Calculated properties

Crystal	Symmetry	System	measured	Functional	Remark	Result
alpha-Fe2O3	R-3c	at 5 GPa	Fe2O3 (R-3c) at ambient pressure: volume 10.09 Å³/atom (diffraction)	r²SCAN	doubtful: the run may have ended in a false, metastable or unconverged electronic or spin state	V/N 9 Å³/atom
cubic AlCo2	Fd-3m	-	-	r²SCAN	-	density of states within about 0.2 eV of the Fermi energy 1.024 states/eV per atom; near-E_F spin polarization -53.22 %; largest on-site spin moment 1.753 Bohr magnetons
hexagonal WAs	P6_3/mmc	-	-	r²SCAN	-	density of states within about 0.2 eV of the Fermi energy 0.695 states/eV per atom
PbTe	P63/mmc	started as NiAs type	PbTe (Fm-3m): volume 33.73 Å³/atom (diffraction)	LDA	-	V/N 33 Å³/atom